DFT results

Crystal & Space group & Case & Theory & Volume per atom [Å³/atom] & experimental value \\
\hline
stannic selenide (SnSe2) & No. 122 & uniaxially strained by -4.5% along [110] & r²SCAN & 31.6 & unstrained SnSe2 (P-3m1): volume 25.64 Å³/atom (diffraction) \\
half-Heusler TiPtGe & - & - & HSE & 17.4 & - \\